Computed values

monoclinic ordered GaP₀.₇₅As₀.₂₅ (Pm) by PET-MAD-S 1.6+D3(BJ) (machine-learned potential) → bulk modulus B 78 GPa
rock-salt NbC (Fm-3m) by optB88-vdW → bulk modulus B 298 GPa; vs observed: bulk modulus = 281 GPa (powder, synchrotron X-ray diffraction in a diamond anvil cell to 38 GPa)
NaCl-type yttrium arsenide by SevenNet-l3i5 (machine-learned potential) → bulk modulus B 76 GPa
trigonal AgCu₂Al (P3m1) by PET-MAD-S 1.6 (machine-learned potential) → bulk modulus B 120 GPa
cubic In₄As₃N (P4̄3m) by DFT (LDA) (remark: doubtful: differences from other cells or methods may come from unequal k-meshes, smearings or other settings) → bulk modulus B 72 GPa
hexagonal close-packed nickel by PET-OMat-S (machine-learned potential) → bulk modulus B 204 GPa; vs observed: Ni (fcc, Fm-3m): bulk modulus = 186 GPa
orthorhombic CuCoPtNi (Pmmm) by PET-OMat-S (machine-learned potential) → bulk modulus B 172 GPa
cubic ordered Sr₀.₅Ca₀.₅ (Pm3̄m) by PET-OMat-S (machine-learned potential) → bulk modulus B 13 GPa
orthorhombic HfNbN₂ (Pmmn) by PET-OMat-S (machine-learned potential) → bulk modulus B 286 GPa
fcc platinum by DFT-PBE → bulk modulus B 246 GPa; vs observed: bulk modulus = 276 GPa (fcc)
hexagonal SrAlSn (P6̄m2) by PET-OMat-S (machine-learned potential) → bulk modulus B 42 GPa
CrB2 (P63/mmc) by MACE-MPA-0 (machine-learned potential) → bulk modulus B 322 GPa; vs observed: CrB2 (P6/mmm): bulk modulus = 228 GPa